Compound & Space group & System & lab value & Theory & Remark & Result \\
\hline
tetragonal intermetallic Sc3TiPd4 & P4/mmm & (104) face & - & DFT (r2SCAN) & - & surface energy 1.31 J/m² \\
hexagonal intermetallic ErMn6Sn6 & P6/mmm & - & - & DFT (r2SCAN) & - & volume 19.2 Å³ per atom \\
MnCoGe4 & I4/m & (114) surface & - & DFT (r2SCAN) & - & surface energy 0.83 J/m² \\
wurtzite indium(III) antimonide & - & - & - & r2SCAN+rVV10 & - & net magnetic moment 0.00 μB per atom \\
cubic hafnium cobalt boride Hf2Co6B & Fm-3m & - & - & DFT (r2SCAN) & - & formation energy -0.29 eV per atom \\
tetragonal yttrium silver telluride YAgTe2 & P-421m & - & - & DFT (r2SCAN) & - & lattice thermal conductivity in r2SCAN at 300 K in the best direction 1.01 W/(m K) \\
tetragonal lithium nickel niobium oxide LiNiNbO4 & P4122 & - & - & r2SCAN+U & - & formation energy -2.37 eV per atom \\
tetragonal silver copper titanium sulfide Ag2Cu2TiS4 & I-42m & - & - & a thermal average over PBEsol's bands (fitted to HSE06's, with spin-orbit coupling) & - & electrons' conductivity mass on HSE06's bands 1.187 mₑ; holes' conductivity mass on HSE06's bands 1.230 mₑ \\
tetragonal niobium copper silicide Nb5Cu4Si4 & I4/m & - & - & DFT (r2SCAN) & - & ratio of the second-greatest to the greatest of the three principal plasma energies 0.85; share of sunlight that a flat surface absorbs 45 %; transmittance of daylight through a film 10 nm thick 23 %; plasmonic quality −ε1/ε2 at 633 nm 0.00; reflectance at 633 nm 52 %; contrast of the reflectance between polarisations at 633 nm 0 points \\
trigonal intermetallic YbMg2Bi2 & P-3m1 & (10-11) face & - & DFT (r2SCAN) & - & surface energy 0.43 J/m² \\
cubic nickel monoxide & - & - & highest zone-centre phonon 399 cm⁻¹ (at room temperature, by infrared reflectivity, on a single crystal) & r2SCAN+U & without LO-TO splitting & highest zone-center phonon frequency 390 cm⁻¹ \\
tetragonal magnesium zinc telluride MgZn3Te4 & I-42m & - & - & HSEsol & - & formation energy -0.68 eV per atom \\
B2 ScAg & - & - & volume 19.86 Å³/atom (diffraction) & DFT (r2SCAN) & - & volume 19.9 Å³ per atom \\
tetragonal palladium indium phosphide Pd5InP & P4/mmm & (112) face & - & DFT (r2SCAN) & - & work function 4.74 eV \\
rhombohedral lanthanum bismuth sulfide La3BiS6 & R-3 & (0001) face & - & r2SCAN+rVV10 & - & surface energy 0.58 J/m² \\
monoclinic strontium ruthenium tantalum oxide Sr2RuTaO6 & C2/m & (31-1) face & - & DFT (r2SCAN) & - & work function 4.23 eV \\
triclinic lutetium hafnium oxide Lu4Hf3O12 & P-1 & temperature: 300 & - & Boltzmann equation in r2SCAN & - & mean lattice thermal conductivity at 300 K by the Boltzmann equation in r2SCAN 5.88 W/(m K); lattice thermal conductivity in r2SCAN at 300 K in the worst direction 4.83 W/(m K); ratio of the best direction's lattice thermal conductivity to the worst's at 300 K by the Boltzmann equation in r2SCAN 1.41; mean width of the phonons, as a share of their frequency, at 300 K by the Boltzmann equation in r2SCAN 2.11 %; share of the lattice thermal conductivity that is tunnelling between modes at 300 K by the Boltzmann equation in r2SCAN 7.82 % \\
monoclinic vanadium tungsten oxide VWO4 & C2/m & - & - & r2SCAN+U & - & shear modulus 50 GPa; Young's modulus 137 GPa \\
monoclinic barium gold tantalum oxide Ba2AuTaO6 & P21/m & - & - & G0W0@r2SCAN & - & calculated excess of the least direct gap over the band gap by G0W0, before the exciton 0.00 eV \\
SrNb2O6 & C2/c & - & - & r2SCAN+rVV10 & - & largest acousto-optic figure of merit for longitudinal sound 4.18 10⁻¹⁵ s³/kg; largest Brillouin figure n⁷p²/ρv 353.3 10⁻⁹ m² s/kg; change of the mean refractive index with pressure 4.90 10⁻³ per GPa; largest stress-optic coefficient 10.9 per TPa \\
triclinic MnC6H2O4N2·2H2O & P-1 & - & volume 10.04 Å³/atom (293 K, diffraction) & DFT (r2SCAN) & - & volume 10.1 Å³ per atom \\
tetragonal platinum gallium phosphide Pt5GaP & P4/mmm & (113) face & - & DFT (r2SCAN) & - & work function 5.39 eV \\
lanthanum orthoferrite (LaFeO3) & - & - & - & Meep, on r2SCAN+U with the gap of HSE06 & - & wire-grid extinction ratio at 365 nm 0.3 dB; wire-grid transmittance at 365 nm 96 % \\
cubic cobalt indium oxide Co4InO8 & F-43m & - & - & r2SCAN+U & the magnetic order is undecided & net magnetic moment 0.08 μB per atom \\